{"formula": "ordered Cs0.25K0.25Rb0.5MgP", "sg": "I4mm, No. 107", "case": "under biaxial strain of +2% in the (100) plane, other dimensions fixed", "xc": "GGA-PBEsol", "energy relative to the unstrained cell [meV/atom]": 4.020, "mean in-plane stress, positive in tension [GPa]": 1.144}
{"formula": "Cd2MgS2Te", "sg": "P3m1, No. 156", "xc": "GGA-PBEsol", "remark": "doubtful: the gap is so narrow that the bands may be crossed or inverted", "theoretical smallest direct gap [eV]": 0.131}
{"formula": "HgLi2SnTe4", "sg": "I-42m, No. 121", "xc": "DFT-LDA", "theoretical band gap [eV]": 0.43}
{"formula": "D019 InNi3", "case": "-0.8% [1-100] uniaxial strain", "xc": "GGA-PBEsol", "density of states within about 0.2 eV of the Fermi level [states/eV per atom]": 1.113, "spin polarisation near the Fermi level [%]": -39.28, "largest spin moment on one atom [μB]": 0.185, "energy relative to the unstrained cell [meV/atom]": 0.441, "uniaxial stress, positive in tension [GPa]": -1.325}
{"formula": "Br2Cs2F4Ge", "sg": "I4/mmm, No. 139", "xc": "GGA-PBEsol", "volume [Å³/atom]": 28.5}
{"formula": "Hf2RhZr", "sg": "P4/mmm, No. 123", "case": "+1.6% [110] uniaxial strain", "xc": "r²SCAN", "mean transverse strain [%]": -0.571}
{"formula": "InSb-I", "case": "+3.6% [110] uniaxial strain", "xc": "PET-MAD-S 1.6 (machine-learned potential)", "volume [Å³/atom]": 35.5, "experiment": "unstrained InSb (F-43m): volume = 33.85 Å³/atom (diffraction)"}
{"formula": "GaGe2Sb", "sg": "I-42d, No. 122", "xc": "SevenNet-l3i5 (machine-learned potential)", "lowest optical phonon at the zone centre (negative if imaginary) [cm⁻¹]": 53.94}
{"formula": "stannite Cu2S4SiZn", "xc": "RS-DDH", "theoretical smallest direct gap [eV]": 2.518, "experiment": "Cu2S4SiZn (wurtz-stannite, Pmn21): smallest direct gap = 3.32 eV (300 K)"}
{"formula": "CSScY", "sg": "P-6m2, No. 187", "xc": "HSE", "lowest optical phonon at the zone centre (negative if imaginary) [cm⁻¹]": 81.02}
{"formula": "AlCoCuTi", "sg": "F-43m, No. 216", "xc": "PBEsol+DMFT", "largest lasting moment of a d shell in the paramagnet [μB]": 0.332, "largest instantaneous moment of a d shell [μB]": 1.617, "mass enhancement of the quasiparticles": 1.344}
{"formula": "CMgZr2", "sg": "R3m, No. 160", "xc": "MACE-MPA-0 (machine-learned potential)", "formation energy [eV/atom]": -0.50}
{"formula": "ordered Cs1.5Na1.5H2F", "sg": "Amm2, No. 38", "xc": "r²SCAN", "volume [Å³/atom]": 23.1}
{"formula": "AlCu", "sg": "P4/mmm, No. 123", "xc": "rSCAN", "density of states within about 0.2 eV of the Fermi level [states/eV per atom]": 0.280, "mean Fermi velocity [10⁵ m/s]": 9.087}
{"formula": "CSn2", "sg": "I-4m2, No. 119", "xc": "PET-MAD-S 1.6 (machine-learned potential)", "volume [Å³/atom]": 21.6}
{"formula": "Co3Mn", "sg": "Pm-3m, No. 221", "xc": "r2SCAN+SOC", "density of states within about 0.2 eV of the Fermi level [states/eV per atom]": 0.744, "largest spin moment on one atom [μB]": 3.547, "largest orbital moment on one atom, in size [μB]": 0.081, "experiment": "Co0.75Mn0.25 (alloy, Fm-3m): ordered moment = 0.6 μB (for Co, average moment)"}
{"formula": "cubic AsB", "sg": "F-43m, No. 216", "case": "-2% [001] uniaxial strain", "xc": "GW (G0W0@PBEsol)", "theoretical smallest direct gap [eV]": 3.876, "experiment": "unstrained AsB (F-43m): smallest direct gap = 4.12 eV (298 K, ellipsometry)"}
{"formula": "GeLiP2", "sg": "I-42d, No. 122", "xc": "GGA-PBEsol", "lowest optical phonon at the zone centre (negative if imaginary) [cm⁻¹]": 34.89}
{"formula": "C2Lu2Mg", "sg": "P-3m1, No. 164", "xc": "r²SCAN", "density of states within about 0.2 eV of the Fermi level [states/eV per atom]": 0.039}
{"formula": "CaLi2As2", "sg": "P-3m1", "xc": "MS2", "density of states within about 0.2 eV of the Fermi level [states/eV per atom]": 0.556}
{"formula": "Ba2SmZrO6", "sg": "C2/m", "xc": "GGA-PBEsol", "density [g/cm³]": 6.622, "mean distance to the nearest neighbour [Å]": 2.220, "lattice constant a [Å]": 10.39, "lattice constant b [Å]": 5.996, "lattice constant c [Å]": 6.050, "β of the conventional cell [°]": 125.4}
{"formula": "AsC2InMo4", "sg": "P-6m2, No. 187", "xc": "HSE", "formation energy [eV/atom]": -0.06}
{"formula": "ordered AuAlS1.5Se0.5", "sg": "C2, No. 5", "xc": "GGA-PBEsol", "static dielectric constant": 13.6}
{"formula": "Fe", "sg": "Fm-3m, No. 225", "case": "at 2.5 GPa", "xc": "r²SCAN", "remark": "doubtful", "bulk modulus [GPa]": 326, "experiment": "Fe (α (bcc), Im-3m) at ambient pressure: bulk modulus = 167 GPa (300 K)"}
{"formula": "ordered Ca3In0.5Ga0.5O", "sg": "Fm-3m, No. 225", "case": "at 2 GPa", "xc": "MACE-MPA-0 (machine-learned potential)", "remark": "without LO-TO splitting", "highest zone-center phonon [cm-1]": 311}
{"formula": "CN2Ti6Zr3", "sg": "C2/m, No. 12", "case": "biaxial ε_∥ = +0.8%, (001) plane", "xc": "GGA-PBEsol", "theoretical band gap [eV]": 0.00}
{"formula": "Ca2F2GeTe2", "sg": "P-4m2, No. 115", "xc": "rSCAN", "remark": "doubtful: it includes the strain energy of another functional's geometry", "formation energy [eV/atom]": -2.24}
{"formula": "Li3InAl2Te6", "sg": "I-4", "xc": "GGA-PBEsol", "bulk modulus [GPa]": 28}
{"formula": "Y2Sc6C", "sg": "Fm-3m", "case": "on the lattice of Y2Sc6O", "xc": "GGA-PBEsol", "mean distance to the nearest neighbour [Å]": 2.486, "mean distance from the C site to its 6 nearest neighbours [Å]": 2.256}
{"formula": "GeTe2", "sg": "P42/mnm", "xc": "HSE", "theoretical band gap [eV]": 0.00, "experiment": "GeTe2 (phase not stated): optical gap = 0.81 eV (film, annealed at 160 °C, partly crystallised, Tauc plot)"}
{"formula": "Pd2Ta3", "sg": "I4/mmm, No. 139", "case": "biaxial ε_∥ = -1%, (001) plane", "xc": "r2SCAN-L", "remark": "doubtful", "energy relative to the unstrained cell [meV/atom]": 3.032}
{"formula": "F4In3LuO4", "sg": "P1, No. 1", "xc": "DFT-LDA", "remark": "doubtful: it includes the strain energy of another functional's geometry", "formation energy [eV/atom]": -2.74}